First-principles data

orthorhombic Nb14S5(001) (Pnma)
functional: DFT-r2SCAN
surface energy: 1.83 J/m²

tetragonal CoN2Sr2 (I4/mmm)
functional: DFT-r2SCAN
volume: 18.6 Å³ per atom

NiAs-type BiRh (P63/mmc)
functional: r2SCAN+rVV10
shear modulus: 48 GPa
Young's modulus: 130 GPa

hexagonal BiCHf2(0001) (P63/mmc)
functional: DFT-r2SCAN
remark: on the Hf side of (0001), next to Hf
energy of H2O's fragments side by side in r2SCAN: -4.41 eV

half-Heusler NbRhSn
functional: DD-RSH-CAM with spin-orbit coupling
calculated band gap: 1.04 eV

trigonal InLi3O3 (P-31c)
functional: DFT-HSE06
calculated band gap: 4.74 eV

monoclinic Hf5N6Ti(131) (C2/m)
functional: the study of adsorption in BEEF-vdW (on RPBE's structures)
spread of the adsorption energy of H over BEEF-vdW's ensemble: 0.21 eV

K8Pb3HgCl16 (C2/m)
functional: r2SCAN+rVV10
bulk modulus: 22 GPa

tetragonal Au2Bi2Tl(104) (P4/nmm)
functional: r2SCAN+rVV10
remark: perhaps lowered by a distortion
surface energy: 0.49 J/m²

La3PbN (Pm-3m)
functional: r2SCAN+rVV10
volume: 26.6 Å³ per atom

ZnTiTa2O8 (P2), (10-1) surface
functional: DFT-r2SCAN
surface energy: 1.25 J/m²

TlI-type SSn(111)
functional: r2SCAN+rVV10
surface energy: 0.33 J/m²

cubic AlCa3FeO12Si3 (Ia-3), ion: Cu, by: interstitial, directions: 1
functional: a search for hops corrected in HSE06 (with a learned potential, which alone relaxed some or all structures)
migration barrier for interstitial Cu along the easiest path, by HSE06: 0.362 eV

Cu2Al2Te3Se (C2)
functional: derived from HSE06, and from the study of doping limits (r2SCAN, against HSE06's band edges)
span between the two doping limits: 1.13 eV

trigonal BaLi2S2 (P-3m1)
functional: an estimate of Ce³⁺'s light (PBEsol ΔSCF and a learned potential's force constants, scaled to measurement)
estimated energy of Ce³⁺'s 5d-4f emission: 2.68 eV

GaSnO2 (R-3m)
functional: DFT-r2SCAN
logarithmic mean energy of the phonons that couple in r2SCAN: 15.9 meV
London penetration depth without defects in r2SCAN: 34 nm
coherence length without defects in r2SCAN: 12844 nm
product of λ and the phonons' mean square energy in r2SCAN: 225 meV²

CsCl-type TlI (Pm-3m), (111) surface
functional: r2SCAN+rVV10
surface energy: 0.27 J/m²

hexagonal BCo6Si2 (P-62m)
functional: DFT-r2SCAN
lead of the lowest order, collinear or not, over parallel spins: 7 meV per magnetic atom

In3Te4 (R-3m), scheme: MBD-FI, parts: layers
functional: HSE06+TS (on r2SCAN+rVV10's structures)
exfoliation energy in HSE06+TS: 20.68 meV/Å²

orthorhombic Ni2Pr3Sn7 (Cmmm)
functional: DFT-r2SCAN
remark: 4f moments left out
net moment: 0.00 μB per atom

In5Se (C2/m), (20-1) surface
functional: DFT-r2SCAN
remark: on the In2Se side of (20−1), next to In
barrier to splitting adsorbed H2O in r2SCAN: 1.23 eV
barrier to splitting gaseous H2O in r2SCAN: 0.89 eV
energy of H2O's fragments side by side in r2SCAN: 0.03 eV
transition-state energy for splitting H2O in r2SCAN: 0.891 eV

cubic NTaTi3 (Pm-3m)
functional: r2SCAN+rVV10
shear modulus: 99 GPa
Young's modulus: 254 GPa

monoclinic O2Zr (P21/c), Cr_Zr center
functional: the study of a defect (r2SCAN, against HSE06's band edges)
defect's formation energy in mid-gap, under the growth that favours it: 0.82 eV

triclinic Hf7O56P16Ru (P1)
functional: PBE0
energy of formation: -2.70 eV per atom

AgBi11In20Se48 (P1)
functional: r2SCAN+rVV10
volume: 28.5 Å³ per atom

rock-salt MgS
functional: r2SCANh
energy of formation: -1.71 eV per atom
measured: formation enthalpy = -351 kJ/mol, or -1.82 eV/atom (rock-salt, 298 K)

Si2Te (Pmmn)
functional: r2SCAN+rVV10
exfoliation energy: 26.9 meV/Å²
depth of a free layer's highest filled level below the vacuum's: 4.057 eV
net moment of a free layer: 0 μB per nm²
calculated excess of a free layer's band gap over the crystal's: 0.00 eV
step in the vacuum level across a free layer: 0.00 eV

hexagonal GaInSeTe (P-6m2)
functional: DFT-HSE06
calculated band gap: 1.09 eV

trigonal SSe35W18 (P3m1)
functional: r2SCAN+rVV10
net moment: 0.00 μB per atom

tetragonal ordered BeSe0.5S0.5(112) (P-4m2)
functional: DFT-r2SCAN
ionization potential: 6.44 eV

Hf3ZrO8 (P-1), (11-2) surface
functional: DFT-r2SCAN
surface energy: 1.23 J/m²

hexagonal SiTa2V3 (P63/mmc)
functional: revTPSS
energy of formation: -0.39 eV per atom